Calculated properties

* GeSn2 (space group P-3m1, no. 164), at 1.5 GPa: PET-OMAD-S (machine-learned potential) average volume per atom 29.7 Å^3/atom
* TaMo2Cu2Al6 (space group Cm), +1.6% biaxial strain in the (001) plane: PBE average volume per atom 15.3 Å^3/atom
* intermetallic NaZn2 (space group P6/mmm, no. 191): PBEsol average volume per atom 17.9 Å^3/atom
* W2SSe3 (space group P3m1): PBE+D3(BJ) average volume per atom 19.2 Å^3/atom
* NbMoS4 (niobium molybdenum sulfide) (space group P-6m2, no. 187): GFN1-xTB (tight binding) average volume per atom 17.0 Å^3/atom
* YIn2N3 (yttrium indium nitride) (space group C2/c, no. 15): PET-MAD-S 1.6 (machine-learned potential) average volume per atom 13.3 Å^3/atom
* γ-calcium orthosilicate (space group Pnma, no. 62): MACE-MPA-0 (machine-learned potential) average volume per atom 14.2 Å^3/atom; vs experiment: volume = 13.72 Å³/atom (diffraction)
* CaCu5-type LaNi5 (space group P6/mmm), +0.8% biaxial strain in the (0001) plane: PET-OMat-S (machine-learned potential) average volume per atom 14.3 Å^3/atom; vs experiment: unstrained LaNi5 (P6/mmm): volume = 14.42 Å³/atom (diffraction)